## PbTe (Cmcm)
HSE results
calculated direct gap Eg^dir: 1.40 eV
calculated fundamental gap including spin–orbit effects: 0.30 eV
calculated smallest same-k valence-to-conduction gap with SOC: 0.77 eV
experimental value: PbTe (Fm-3m): band gap 0.32 eV (298 K); PbTe (rocksalt, Fm-3m): smallest direct gap 0.32 eV (300 K)

## SrBeAsH (P3m1)
r²SCAN results
calculated direct gap Eg^dir: 2.74 eV

## Cs2PrBiS4 (P2/m)
HSE results
remark: 4f levels left out
calculated direct gap Eg^dir: 2.93 eV

## Cu2ZnO4 (R3m)
HSE results
calculated direct gap Eg^dir: 0.75 eV

## CsRb2K2P4 (C2/m)
HSE results
calculated direct gap Eg^dir: 0.93 eV

## Ag3RuBr2F6 (C2/m)
HSE results
calculated direct gap Eg^dir: 1.00 eV

## C10H6Cl6CuN2 (C2/c)
HSE results
calculated direct gap Eg^dir: 3.23 eV

## AgMn3O8 (C2/m)
HSE results
calculated direct gap Eg^dir: 1.14 eV

## MgSe (R-3m)
HSE results
calculated direct gap Eg^dir: 3.46 eV
calculated fundamental gap including spin–orbit effects: 3.33 eV
experimental value: MgSe (zinc blende, F-43m): band gap 4.05 eV (300 K); MgSe (zincblende, F-43m): band gap 4.0 eV

## MnIn2Br6Cl2 (C2/m)
HSE results
calculated direct gap Eg^dir: 3.40 eV

## RbKVSe2S (C2/m)
HSE results
calculated direct gap Eg^dir: 2.14 eV
calculated fundamental gap including spin–orbit effects: 1.95 eV

## Al2Se5 (C2/m)
HSE results
calculated direct gap Eg^dir: 2.32 eV
calculated fundamental gap including spin–orbit effects: 2.03 eV

## BaAuPuS3 (Cmcm)
r²SCAN results
calculated direct gap Eg^dir: 0.61 eV
calculated fundamental gap including spin–orbit effects: 0.44 eV

## Tl2SnCl4F2 (C2/m)
HSE results
calculated direct gap Eg^dir: 4.53 eV
calculated fundamental gap including spin–orbit effects: 3.98 eV
calculated smallest same-k valence-to-conduction gap with SOC: 4.48 eV

## HfIrZnAl (F-43m)
HSE results
calculated direct gap Eg^dir: 1.20 eV
calculated fundamental gap including spin–orbit effects: 0.43 eV
calculated smallest same-k valence-to-conduction gap with SOC: 1.17 eV

## InGaN2 (Pmc2_1)
GW (G0W0 from r²SCAN) results
calculated direct gap Eg^dir: 1.65 eV
quasiparticle residue at the top of the valence band: 0.75
QP weight at the CBM: 0.79
calculated fundamental gap including spin–orbit effects: 1.65 eV
calculated smallest same-k valence-to-conduction gap with SOC: 1.65 eV
experimental value: In0.5Ga0.5N (alloy, wurtzite, P63mc): band gap 1.75 eV (film, 295 K, optical absorption)